Computed values

* 2H-SnS2 (P-3m1), -1.6% biaxial strain in the (0001) plane: GW (G₀W₀@LDA) calculated minimum direct energy gap 2.671 eV; vs observed: unstrained SnS2 (CdI2 type (C6), P-3m1): smallest direct gap 2.88 eV (direct transition, optical absorption)
* Cd4S3Se (Pm): r²SCAN cell volume per atom 26.3 Å3/atom
* monoclinic CdSnO2 (Pm, monoclinic): rev-vdW-DF2 cell volume per atom 18.0 Å3/atom
* monoclinic K2BaSnO4 (C2/m, monoclinic), biaxial ε_∥ = +2.4%, (100) plane: GGA-PBEsol cell volume per atom 17.8 Å3/atom
* BaSrZrHfO6 (F-43m): HSE06@PBE calculated band-gap energy 5.30 eV
* tetragonal K3ZnH5 (I4/mcm, tetragonal): PET-MAD-S 1.6 (machine-learned potential) cell volume per atom 17.1 Å3/atom; vs observed: volume 17.83 Å³/atom (diffraction)
* Pb3HfZrSnO9 (P3m1): GGA-PBEsol crystal density 9.038 g/cm^3, average nearest-neighbour interatomic distance 2.116 Å, unit-cell parameter a 5.817 Å, unit cell dimension c 7.234 Å, mean bond length between the Sn site and its 6 nearest neighbours 2.068 Å
* hexagonal MoReS2Te2 (P-6m2, hexagonal): PBE+D3(BJ) density of states within about 0.2 eV of the Fermi energy 0.423 states/eV per atom
* rhombohedral Sc2AlN3 (R3, rhombohedral): PET-OMat-S+D3(BJ) (machine-learned potential) B_0 151 GPa
* hexagonal TiTaSi2 (P-6m2, hexagonal): GGA-PBEsol cell volume per atom 15.1 Å3/atom
* VWN2Se2 (P4/mmm), +3% biaxial strain in the (001) plane, other dimensions held: GGA-PBE net magnetization 0.23 μB/atom
* orthorhombic TiNbSi4 (Amm2, orthorhombic): PET-OMat-S (machine-learned potential) (remark: without LO-TO splitting) highest-frequency Γ mode without LO–TO splitting 437 cm-1
* monoclinic Hf2TiVO8 (Cm, monoclinic): LDA+U maximum local spin moment 1.030 Bohr magnetons
* orthorhombic Fe5Ni3 (C222, orthorhombic), ε_biax = +2% in the (001) plane, all other strains zero: LDA net magnetization 1.89 μB/atom; vs observed: unstrained Fe0.625Ni0.375 (alloy): saturation moment per atom 1.914 μB (2 K, mean moment, mainly fcc)
* orthorhombic SrSnHf2O6 (Pmm2, orthorhombic): GGA-PBEsol (remark: doubtful) m_e* 0.64 m_0
* tetragonal yttrium niobate (P4/nbm, tetragonal): SevenNet-0 (machine-learned potential) formation energy from the elements -3.11 eV per atom
* Sr2AsNbTe6 (P-3m1): MACE-MPA-0 (machine-learned potential) single-crystal elastic constant C11 52.51 GPa, single-crystal elastic constant C12 34.00 GPa, single-crystal elastic constant C13 24.72 GPa, single-crystal elastic constant C33 46.41 GPa, single-crystal elastic constant C44 -9.94 GPa
* monoclinic CoCuAl5 (Cm, monoclinic), ε_[010] = +2.4%, uniaxial: LAK density of states within about 0.2 eV of the Fermi energy 0.326 states/eV per atom
* Pb4SSeTe2 (Pmm2), -1.6% biaxial strain in the (010) plane: GGA-PBE cell volume per atom 30.9 Å3/atom
* triclinic CuMnO2 (P-1, triclinic), biaxial ε_∥ = -1.2%, (100) plane: GGA-PBEsol m_e* 0.83 m_0
* GaAlN2 (P3m1), +2% biaxial strain in the (0001) plane: HSE06@PBE calculated band-gap energy 3.89 eV
* rhombohedral ordered AgCl0.5I0.5 (R-3m, rhombohedral): MACE-MPA-0 (machine-learned potential) (remark: without LO-TO splitting) highest-frequency Γ mode without LO–TO splitting 143 cm-1
* rock-salt TiN (Fm-3m), +1.5% uniaxial strain along [111]: LDA cell volume per atom 9.2 Å3/atom; vs observed: unstrained TiN (Fm-3m): volume 9.49 Å³/atom (diffraction)
* monoclinic ordered Cd0.5Hg0.5Te (Cm, monoclinic): r²SCAN θ_D^el 146.5 K